Simulation summary

[r2SCAN+U] Cu2CoSiO5 (space group C2/c): modulus of elasticity in shear = 31 GPa, modulus of elasticity in tension = 84 GPa
[r2SCAN meta-GGA] spinel ZnFe2O4 (space group Fd-3m), temperature: 300 (remark: without scattering by spins): lattice contribution to the thermal conductivity at 300 K, maximized over direction (Boltzmann equation, r2SCAN functional) = 15.03 W/mK, r2SCAN-BTE orientationally averaged lattice thermal conductivity at 300 K in the isotopically pure limit = 15.14 W/mK, κph,a (300 K, r2SCAN BTE) = 15.03 W/mK, κL along b at 300 K (r2SCAN, phonon BTE) = 15.03 W/mK, c-axis phonon thermal conductivity κph at T = 300 K (Boltzmann transport equation, r²SCAN meta-GGA) = 15.03 W/mK [observed: thermal conductivity = 6.28 W/(m K) (normal spinel, 298 K, approximate value)]
[r2SCAN meta-GGA] tetragonal W4Mo5(110) surface (space group I4/mmm, #139): γ_surf = 3.19 J m⁻²
[r2SCANh] triclinic SrCa3La2As2O12 (space group P1, #1): total magnetic moment per atom = 0.00 Bohr magnetons per atom
[HSE06 hybrid DFT] tetragonal CaZrV2O8 (space group I-4m2, #119): calculated minimum direct band gap = 3.98 eV, calculated SOC-corrected band gap = 3.98 eV
[r2SCAN+U] rhombohedral Fe2(SO4)3 (ferric sulfate) (space group R-3, #148), (01-12) facet: valence band maximum below the vacuum level = 8.83 eV
[r2SCAN meta-GGA] monoclinic Be2Si2Sb3P (space group C2, #5): volumetric mass density = 4.37 g/cm^3, energy above the convex hull of competing phases = 63 meV/atom, cohesive energy per atom = 3.55 eV/atom
[r2SCAN+U] NaNiCo3O8 (space group C2/m): modulus of elasticity in shear = 41 GPa, modulus of elasticity in tension = 101 GPa
[r2SCAN, quasi-harmonic to first order] orthorhombic CaRu2C2 (space group Fddd, #70): r²SCAN orientation-averaged coefficient of linear thermal expansion at 300 K = 5.71 10⁻⁶/K, average linear thermal expansion coefficient from 300 to 1000 K calculated with r2SCAN = 6.7 10⁻⁶/K, Grüneisen γ (300 K, r²SCAN) = 1.38, r2SCAN thermal pressure coefficient at 300 K = 3.42 MPa/K
[r2SCAN meta-GGA] CrP (space group Pnma): absorption length at 30.4 nm (TDDFT) = 72.9 nm, absorption length at 58.4 nm (TDDFT) = 11.9 nm, R(30.4 nm) from TDDFT = 0.13 %, R(58.4 nm) from TDDFT = 26.8 %
[r2SCAN meta-GGA] ZrNb5C4 (space group C2/m): total magnetic moment per atom = 0.00 Bohr magnetons per atom
[r2SCAN meta-GGA] trigonal Mg3Ni4Al2(0001) surface (space group P-3m1, #164): work function = 3.29 eV
[r2SCAN meta-GGA] rhombohedral Ba4HfO6 (space group R-3c, #167): κph,a (300 K, r2SCAN BTE) = 1.99 W/mK, κL along b at 300 K (r2SCAN, phonon BTE) = 1.99 W/mK, c-axis phonon thermal conductivity κph at T = 300 K (Boltzmann transport equation, r²SCAN meta-GGA) = 2.99 W/mK, phonon mean free path at which the normalized cumulative κL reaches 0.5 (BTE with r2SCAN, T = 300 K) = 16.3 nm, r2SCAN-BTE orientationally averaged lattice thermal conductivity at 300 K in the isotopically pure limit = 2.33 W/mK, four-phonon scattering rate of heat-carrying phonons normalized to their total rate at 300 K (Boltzmann equation, r2SCAN functional) = 7.8 %
[HSE06 hybrid DFT] Ca5In2Sb6 (space group Pbam): calculated minimum direct band gap = 0.63 eV [observed: band gap = 0.64 eV (orthorhombic)]
[r2SCAN+rVV10] monoclinic Ga4SnO8 (space group C2/m, #12): modulus of elasticity in shear = 73 GPa, modulus of elasticity in tension = 191 GPa
[the Hubbard-I limit (on PBEsol, with multiplets scaled to measurement)] orthorhombic Nd2Rh3Al9 (space group Cmcm, #63): f-ion valence in the Hubbard-I approximation = 3, VB → f electron transfer energy in the Hubbard-I limit = 2.7 eV